DFT results

As measured, Sn (I41/amd) has a volume of 27.05 Å³/atom (diffraction). When hexagonal Sn in P6_3/mmc, No. 194 is calculated with GFN1-xTB (tight binding), the volume is 34.5 Å³ per atom.
When rhombohedral MgZnO2 in R3m, No. 160 (-3% (0001) biaxial strain) is calculated with rigid-ion Morse (force field), the volume is 11.5 Å³ per atom.
We ran DFT (PBEsol) on orthorhombic SnGeN2 in Ima2, No. 46 and found that its volume is 13.8 Å³ per atom.
When orthorhombic Ag3Hg3Sn2 in Pmm2, No. 25 is calculated with DFT (PBEsol), the volume is 21.1 Å³ per atom.
When tetragonal ZrCd2 in I4/mmm, No. 139 (-3% (001) biaxial strain) is calculated with DFT (PBEsol), the volume is 20.1 Å³ per atom.
We ran PET-OMat-S (machine-learned potential) on tetragonal Al6P5As in P-4m2, No. 115 (at 1 GPa) and found that its volume is 21.0 Å³ per atom.
Experimentally, HgO (Imm2) has a volume of 16.13 Å³/atom (diffraction). We ran PBE+D3(BJ) on trigonal HgO in P3_221, No. 154 and found that its volume is 17.1 Å³ per atom.
We ran DFT (r2SCAN) on TiNbCN in P4/mmm and found that its volume is 10.4 Å³ per atom.
When VAl3O6 in R3 is calculated with DFT (PBE), the volume is 9.2 Å³ per atom.
When triclinic SnSSe in P1, No. 1 is calculated with PET-OMat-S (machine-learned potential), the volume is 32.8 Å³ per atom.
When cubic Ca2FeH6 in Fm-3m, No. 225 is calculated with DFT (r2SCAN), the volume is 9.5 Å³ per atom.
When orthorhombic Al2B2N3Sb in Amm2, No. 38 is calculated with DFT (PBEsol), the volume is 14.2 Å³ per atom.
We ran PBE+D4 on AlB3P4 in Imm2 and found that its volume is 17.0 Å³ per atom.
Measurements on HgS (F-43m) find a volume of 25.05 Å³/atom (diffraction). When beta-HgS in F-43m, No. 216 is calculated with r2SCAN+SOC, the volume is 26.0 Å³ per atom.
In the lab, unstrained Be (P63/mmc) shows a volume of 8.11 Å³/atom (diffraction). We ran PET-MAD-S 1.6 (machine-learned potential) on hexagonal Be in P6_3/mmc, No. 194 (+1.6% (0001) biaxial strain) and found that its volume is 8.2 Å³ per atom.
When CuHfTiP3 in Pmm2 is calculated with DFT-LDA, the volume is 14.7 Å³ per atom.
When trigonal GeSi3C3Sn in P3m1, No. 156 is calculated with CHGNet 0.3.0 (machine-learned potential), the volume is 14.0 Å³ per atom.
Measurements on unstrained Ni2CuSn (Fm-3m) find a volume of 13.05 Å³/atom (diffraction). When Ni2CuSn in Fm-3m (+1.2% uniaxial strain along [111]) is calculated with DFT (PBE), the volume is 13.5 Å³ per atom.
We ran CHGNet 0.3.0 (machine-learned potential) on tetragonal Sr3ZrHf2O9 in P4/mmm, No. 123 and found that its volume is 14.4 Å³ per atom.
When orthorhombic Ta3VSe10 in Amm2, No. 38 (at 1.5 GPa) is calculated with DFT (PBEsol), the volume is 29.6 Å³ per atom.
We ran PET-OMat-S (machine-learned potential) on trigonal In3Ga3Al2As8 in P3m1, No. 156 (+2.4% (0001) biaxial strain) and found that its volume is 26.9 Å³ per atom.
In experiments on unstrained MnSe (P63mc), the volume is 24.70 Å³/atom (diffraction). We ran DFT (PBEsol) on MnSe in R-3m (-2% biaxial strain in the (11-20) plane) and found that its volume is 18.1 Å³ per atom.
Experiment gives PbSnO3 (Fd-3m) at ambient pressure a volume of 15.39 Å³/atom (diffraction). When cubic perovskite PbSnO3 (at 6 GPa) is calculated with BLYP, the volume is 13.9 Å³ per atom.
When HfVNb2N4 in P2/m (+1.6% biaxial strain in the (100) plane) is calculated with PET-OMAD-S (machine-learned potential), the volume is 10.4 Å³ per atom.